DFT results

When LaAlGe (space group I4₁md) ([110] axis strained uniaxially by -0.75%) is calculated with GGA-PBE, the mean transverse strain is 0.109 %. We ran SevenNet-0 (machine-learned potential) on Sr2PbTiO6 (space group P4/mmm) and found that its lowest optical phonon at the zone centre (negative if imaginary) is -250.5 cm⁻¹. We ran PBE+D3(BJ) on WMoS2Se2 (space group P3m1) and found that its hole mass (harmonic mean over directions) is 0.762 m_e. We ran PET-OMat-S (machine-learned potential) on PdPtNi₆ (space group P4/mmm) and found that its volume is 12.1 Å³ per atom. When ZrSSe (space group P3m1) (in the SnSSe lattice) is calculated with PBE+D3(BJ), the shear modulus (Hill average) is 23.51 GPa, the Young's modulus (Hill average) is 56.13 GPa, the elastic constant C11 is 110.2 GPa, the elastic constant C12 is 19.18 GPa and the elastic constant C13 is 6.13 GPa. When Lu₂FeCoC₂ (space group Pmmm) is calculated with r²SCAN, the magnetic moment is 0.38 μB per atom. When VSnPtSe₆ (space group P3m1) ([112̄0] axis strained uniaxially by +1.5%) is calculated with rev-vdW-DF2, the magnetic moment is 0.14 μB per atom. We ran GGA-PBE on NaInF4 (space group R-3m) and found that its hole mass (harmonic mean over directions) is 4.535 m_e, its shear modulus (Hill average) is 22.42 GPa, its Young's modulus (Hill average) is 59.27 GPa, its elastic constant C11 is 105.0 GPa and its elastic constant C12 is 61.02 GPa. When Li₅TaO₅ (space group C2/m) ([100] axis strained uniaxially by +0.75%) is calculated with vdW-DF-cx, the energy relative to the unstrained cell is 0.258 meV/atom and the uniaxial stress, positive in tension is 1.090 GPa. When Hf₂AlC MAX phase is calculated with MACE-MPA-0 (machine-learned potential), the lowest optical phonon at the zone centre (negative if imaginary) is 51.62 cm⁻¹. We ran GW (G0W0@PBE) on Ga₃AlO₆ (space group R3) and found that its calculated band gap is 4.89 eV. As measured, Al0.5Ga1.5O3 (alloy, monoclinic beta, C2/m) has a band gap of 5.15 eV (film, XPS energy loss onset). When Sr₂N (space group R3̄m) is calculated with TPSS, the density of states within about 0.2 eV of the Fermi level is 0.323 states/eV per atom and the mean Fermi velocity is 4.636 10⁵ m/s. We ran GGA-PBEsol on TiHf₂NbO₈ (space group Cmmm) (+2.4% equibiaxial strain in (001)) and found that its calculated band gap is 0.00 eV. When SnSiO₄ (space group P2) is calculated with r²SCAN, the electron effective mass is 0.47 electron masses. When ZnSiN₂ (space group P2₁/c) (-1.5% biaxial (001) strain at constant perpendicular cell length) is calculated with GGA-PBE, the electron effective mass is 0.33 electron masses. We ran GGA-PBE on IrCuAl₂ (space group P4/mmm) and found that its density of states within about 0.2 eV of the Fermi level is 0.276 states/eV per atom and its mean Fermi velocity is 7.057 10⁵ m/s. When AlGa₂N₃ (space group P3m1) is calculated with GGA-PBE (remark: without LO-TO splitting), the highest zone-center phonon is 729 cm⁻¹. We ran SevenNet-l3i5 (machine-learned potential) on SnSi₂ (space group Imma) (strained +1.5% in shear between [100] and [001]) and found that its energy relative to the unstrained cell is 0.682 meV/atom and its shear stress is 0.589 GPa. When BiSbSe₂Te (space group R3m) is calculated with PBE+D3(BJ), the formation energy is -0.25 eV per atom. When SiGe₃O₈ (space group Pmm2) is calculated with SevenNet-l3i5 (machine-learned potential), the energy relative to the Immm order is 5.842 meV/atom. We ran DFT-LDA on BiGaO₃ (space group C2/m) (remark: doubtful: it includes the strain energy of another functional's geometry) and found that its formation energy is -1.65 eV per atom. When GaAl₃B₂As₆ (space group Cm) (-1.5% equibiaxial strain in (001)) is calculated with DFT-LDA, the calculated smallest direct gap is 0.329 eV. We ran GGA-PBEsol on Fe5Co2 (space group Fmmm) (+2.4% biaxial strain in the (001) plane) and found that its spin polarisation near the Fermi level is -24.58 %, its largest spin moment on one atom is 2.507 μB and its mean in-plane stress, positive in tension is 7.585 GPa. We ran SevenNet-0 (machine-learned potential) on RuCu (space group P4/mmm) and found that its elastic constant C11 is 258.9 GPa, its elastic constant C12 is 300.6 GPa, its elastic constant C13 is 151.9 GPa, its elastic constant C33 is 236.6 GPa and its elastic constant C44 is 41.81 GPa. We ran GGA-PBE on Nd₄Co₃Ga₁₆ (space group P4/mmm) and found that its formation energy is -0.50 eV per atom. We ran r²SCAN on RuFe₂Pt (space group P4/mmm) (remark: doubtful: it includes the strain energy of another functional's geometry) and found that its formation energy is -0.09 eV per atom. When Mn₄SeTe₃ (space group P6̄m2) is calculated with AM05 (remark: not the ground state; doubtful: it includes the strain energy of another functional's geometry), the formation energy is 0.00 eV per atom. When Mg₄HfSiO₈ (space group C2/m) (under uniaxial strain of +2% in the [010] direction, other dimensions fixed) is calculated with GGA-PBE, the mean distance to the nearest neighbour is 1.922 Å, the shortest distance from O to its first shell of neighbours is 1.795 Å and the longest distance from O to its first shell of neighbours is 2.140 Å. When HgPSe₂ (space group R3̄m) (under an applied pressure of 0.5 GPa) is calculated with PW91, the calculated band gap is 0.00 eV. When Si₇C (space group P4̄3m) (-4.5% equibiaxial strain in (001)) is calculated with CHGNet 0.3.0 (machine-learned potential), the volume is 16.7 Å³ per atom. When cubic perovskite CaRuO₃ (in the SrRuO₃ lattice) is calculated with r²SCAN (remark: doubtful), the magnetic moment is 0.45 μB per atom. We ran rev-vdW-DF2 on Sn4SSe2Te (space group Pm) and found that its formation energy is -0.44 eV per atom.